At the PBEsol level, Nb$_{4}$V$_{2}$Mo$_{3}$ [P$\bar{3}$m1] shows a V/N of 15.7 Å³ per atom. According to PBEsol, Ir$_{3}$Au$_{2}$ [R$\bar{3}$m] has a ΔH$_{f}$ of 0.27 eV atom⁻¹. Measurements on Ag3AsO4 (P-43n) at ambient pressure find a volume of 14.31 Å³/atom (diffraction). According to PBEsol, trisilver arsenate [P$\bar{4}$3n] (at 8 GPa) has a V/N of 13.2 Å³ per atom. At the PET-OMat-S (machine-learned potential) level, CoAgAl$_{2}$ [Fm$\bar{3}$m] (remark: without LO-TO splitting) shows a highest Γ-point phonon frequency of 272 cm⁻¹. According to r2SCAN, Sr$_{2}$Ni$_{2}$As$_{2}$N [C2/m] (+2% uniaxial strain along [001], other dimensions held) has an avg. NN distance r$_{NN}$ of 2.213 angstrom, a minimum distance from As to its nearest neighbors of 2.362 angstrom and a longest As–X distance (X = first-shell neighbor) of 2.403 angstrom. At the PBEsol level, PbZnS$_{2}$ [I$\bar{4}$2d] shows a ΔH$_{f}$ of -0.53 eV atom⁻¹. At the TASK level, In5Br4I [C2/m] shows a calculated bandgap of 2.57 eV. At the PBEsol level, hexagonal Laves phase Mn2Co3Ge [P63/mmc] shows a transverse sound velocity v$_{t}$ of the polycrystalline aggregate of 2.606 km/s and a Debye temperature Θ$_{D}$ from the average sound velocity of 382.0 K.